delafossite copper gallium oxide (R-3m), (10-10) slab, thickness t = 5.1 Å | HSE06 (remark: doubtful: the gap is so narrow that the bands may be crossed or inverted) | calculated smallest valence-to-conduction band gap at the same k-point 0.724 eV [measured: bulk CuGaO2 (Pna21): band gap = 1.47 eV (powder, diffuse reflectance absorption edge)]
orthorhombic barium magnesium phosphide (Ba2MgP2) (Cmc21), V(Ba)[0] (9-fold site), 30-atom supercell | r²SCAN (remark: doubtful: the moment doesn't fit the electron count, so bands are partly filled on this k-mesh) | net spin magnetisation per cell 1.814 μ_B | largest on-site spin moment 0.373 μ_B
cubic Sr-Ag-Bi compound SrAgBi (F-43m) | PBEsol | bulk modulus 45 GPa
NiAs-type barium oxide, As(O), 1 out of 24 | HSE06 (remark: doubtful: two programs disagree under PBEsol) | largest on-site spin moment 0.600 μ_B
monoclinic barium platinum phosphide (Ba4PtP) (C2/c) | r²SCAN | lattice constant a 9.265 angstrom | lattice parameter b 19.16 angstrom | c-axis length 7.938 angstrom | theoretical density 4.492 g/cm3 | mean nearest-neighbour distance 3.135 angstrom | angle β between the conventional lattice vectors a and c 125.5 degrees
monoclinic manganese nitride (Mn6N) (C2/m), H(i)[0], Mn-rich case, periodic cell with 28 atoms | r2SCAN+rVV10 (remark: doubtful: it includes the strain energy of another functional's geometry) | defect formation energy 0.41 eV
HfVAu4 (P4/mmm) | PBEsol | volume 17.0 Å³/atom
monoclinic Bi2Sb2Ga2Te9 (C2/m) | rev-vdW-DF2 | average distance from Bi to its 6 nearest neighbors 3.147 angstrom
LiNbO3-type magnesium metastannate, (11-20) slab, thickness t = 7.9 Å | PBEsol | VBM depth below vacuum 6.81 eV
GaAl3As3Bi (R3m) | GFN1-xTB (tight binding) | volume 25.7 Å³/atom
orthorhombic Rb-Au-Sn compound Rb3AuSn4 (Pmmn), (001) slab, thickness t = 13.1 Å | LDA (remark: doubtful: it includes the strain energy of another functional's geometry) | surface formation energy 0.49 J/m^2
tetragonal La-Sc-Al compound LaSc5Al4 (P4/mmm), (110) slab, thickness t = 9.5 Å | r²SCAN | mean nearest-neighbour distance 2.922 angstrom | extent of the slab's atomic coordinates along the surface normal 7.687 angstrom | separation of the closest pair of atoms 2.816 angstrom
orthorhombic Ag3SiTe4 (Pmn21), V(Te)[0] (site 2 of 3), 32 atoms per supercell, pure elements as reference | PBEsol | defect formation energy 1.58 eV
tetragonal Y-Zn-Ga compound YZn2Ga2 (I4/mmm) | r2SCAN+D3(BJ)-ATM | volume 17.7 Å³/atom
cubic barium iridium oxide (Ba2Ir3O9) (I23), Ru(Ir), 1 out of 6 | r²SCAN (remark: doubtful) | energy of substitution -0.67 eV
TiAu2 (I4/mmm), Pd substituting for Au, 1 in 18 | PBEsol+DMFT | largest long-lived d-shell local moment in the paramagnetic state 0.393 μ_B | maximum equal-time d-shell moment 1.683 μ_B
rhombohedral Ge4TeSe3 (R-3m) | PET-OMAD-S (machine-learned potential) (remark: doubtful: it includes the strain energy of another functional's geometry) | mixing energy relative to GeTe and GeSe in the R-3m structure 4.829 meV/atom
Ga6NP2As3 (C2), neutral As vacancy (site 3 of 3), 36-atom cell, from the pure elements | r2SCAN+D3(BJ)-ATM+SOC (remark: doubtful: it includes the strain energy of another functional's geometry) | defect formation energy 3.27 eV
rhombohedral chromium hafnium vanadium nitride (Cr2HfVN4) (R3m), (11-20) slab, thickness t = 4.5 Å | PBEsol | surface formation energy 2.39 J/m^2
orthorhombic Ge3Si3C2 (Pmm2), V(Si)[0] (site 1 of 3), 32 atoms per supercell, pure elements as reference | MACE-MPA-0 (machine-learned potential) (remark: doubtful: it relaxed to a cell whose proportions differ from the given one's by over 8%) | defect formation energy 0.13 eV
orthorhombic B3P2As (Pmm2), V(B)[0] (site 3 of 4), 24 atoms per supercell, pure elements as reference | MS0 | defect formation energy 3.66 eV
yttrium orthoaluminate perovskite | DD-RSH-CAM | calculated largest E_g near the Fermi energy 9.006 eV | calculated highest occupied to lowest unoccupied eigenvalue gap 9.006 eV
tetragonal Rb2GeCl4Br2 (I4/mmm), V(Cl)[0], 36-atom supercell | r2SCAN+D3(BJ)-ATM | net spin magnetisation per cell 0.999 μ_B | largest on-site spin moment 0.228 μ_B
Sr2Au2Sb (Immm), Bi substituting for Sb, 25% Bi | SCAN | DOS within ~0.4 eV of E_F 0.404 states/eV per atom
rhombohedral zinc tungsten fluoride (ZnWF6) (R-3) | GAM | DOS within ~0.4 eV of E_F 1.037 states/eV per atom
trigonal Ge3Si3N8 (P3) | MACE-MPA-0 (machine-learned potential) | formation energy from the elements -0.63 eV per atom
triclinic Mn-Os compound Mn5Os (P1) | r²SCAN | volume 11.1 Å³/atom
monoclinic CoAsO4 (C2/m), 2D sheet, 2 ML | sX-LDA | VBM depth below vacuum 10.32 eV
tetragonal Co-Ni-Cu-Al compound CoNiCuAl3 (P4mm) | SOGGA (remark: doubtful: it includes the strain energy of another functional's geometry) | formation energy from the elements -0.51 eV per atom
rhombohedral GaSb (gallium antimonide) (R-3m), V(Ga)[0], Ga-rich case, periodic cell with 28 atoms | r²SCAN | defect formation energy 1.96 eV
tetragonal potassium lithium fluoride (KLi2F3) (I4/mmm), (100) slab, thickness t = 7.5 Å | PBEsol | VBM depth below vacuum 7.13 eV
orthorhombic lanthanum cobalt carbide (LaCoC2) (Amm2), (010) slab, thickness t = 11.3 Å | r2SCAN+rVV10 | WF 3.21 eV